crystal & symmetry & functional & remark & result & expt. \\
\hline
tetragonal Co$_2$NiInN & P4/mmm & r2SCAN & - & magnitude of the Ni quadrupole coupling constant 14.7 MHz; highest NQR transition frequency for Ni 7.34 MHz; principal component of the electric field gradient at the indium site -0.80 ×10²¹ V/m²; In-site field-gradient asymmetry parameter 0.00; magnitude of the In quadrupole coupling constant 15.0 MHz; highest NQR transition frequency for In 2.49 MHz & - \\
monoclinic Cu$_2$B$_2$SeS$_3$ & C2 & r2SCAN shifted to the HSE06 gap & - & index of refraction along a at a wavelength of 589 nm 2.85; refractive index at 589 nm for light polarized along b 2.88; refractive index at 589 nm normal to the ab plane 2.94 & - \\
orthorhombic Ba$_3$WN$_4$ & Pbca & r2SCAN & - & E$_f$ -1.14 eV/atom & - \\
hexagonal CePdCd & P-62m & r2SCAN & - & Ce atomic magnetic moment μ(Ce) 1.03 Bohr magnetons & - \\
rhombohedral silver chromium diselenide (AgCrSe$_2$) & R3m & r2SCAN & - & magnetization M 0.00 μB per atom & saturation moment per atom = 0.7 μB (hexagonal delafossite-type, polar R3m, single crystal, in a saturating field, pulsed-field magnetization) \\
tetragonal Ta$_2$NbRu & P4/mmm & r2SCAN & - & minimum tantalum–ruthenium bond distance d$_{min}$ 2.77 Å; minimum tantalum–niobium bond distance d$_{min}$ 2.82 Å & - \\
MnCmO3 & Pnma & r2SCAN+U & - & E$_f$ -2.89 eV/atom & - \\
cubic Ti$_6$PdGaN$_2$ & Fm-3m & r2SCAN & - & occupation n_3d per Ti atom 2.8; occupied Ti 3d band center relative to the Fermi level -2.16 eV; occupation n_4d per Pd atom 9.2; occupied Pd 4d band center relative to the Fermi level -3.54 eV; occupation n_4s per Ga atom 1.2; occupied Ga 4s band center relative to the Fermi level -7.23 eV & - \\
tetragonal MnRh$_4$CuAl$_2$ & P4/mmm & r2SCAN & - & principal component of the electric field gradient at the manganese site 0.08 ×10²¹ V/m²; Mn-site field-gradient asymmetry parameter 0.19; magnitude of the Mn quadrupole coupling constant 0.670 MHz; highest NQR transition frequency for Mn 0.200 MHz; principal component of the electric field gradient at the rhodium site -1.95 ×10²¹ V/m²; Rh-site field-gradient asymmetry parameter 0.96 & - \\
monoclinic HgMn(SeO$_4$)$_2$ & C2/m & HSE06 & - & size of the largest magnetic moment inside any manganese atomic sphere 4.21 Bohr magnetons & - \\
monoclinic PdVTe$_4$ & Cm & r2SCAN+rVV10 & - & volume dependence of the magnetic moment, ∂ln m/∂ln V 0.12; modulus of hydrostatic compression 30.2 GPa & - \\
cubic TiCu$_2$Zn & F-43m & r2SCAN & - & interband ε$_2$ at 0.5 eV 29; interband ε$_2$ at 0.75 eV 28; interband ε$_2$ at 1 eV 35; interband ε$_2$ at 1.25 eV 28; interband ε$_2$ at 1.5 eV 23; interband ε$_2$ at 2 eV 14 & - \\
Ba4LaZr3O12 & Im-3m & r2SCAN & metallic, and in good metals electrons carry most of the heat & ratio of bulk modulus to shear modulus 1.75; longitudinal sound velocity 6.16 km s⁻¹; transverse acoustic velocity 3.51 km s⁻¹; v$_m$ 3.90 km s⁻¹; Debye temperature θ$_D$ 461 K; minimum lattice contribution to the thermal conductivity 1.2 W/(m K) & - \\
orthorhombic Mg$_2$FeRuGe$_2$ & Ibam & r2SCAN & - & V/N 16.7 Å³/atom & - \\
hexagonal BaZnOTe & P6$_3$mc & r2SCAN + SOC & - & spin-splitting energy ΔE (VB) 0.00 meV; conduction-band spin splitting 10 meV; conduction-band spin-splitting constant α 0.42 eV Å & - \\
orthorhombic Ta$_7$Mo$_5$ & Cmmm & r2SCAN & - & C11 353 GPa; C12 169 GPa; C13 166 GPa; C22 346 GPa; C23 168 GPa; C33 367 GPa & - \\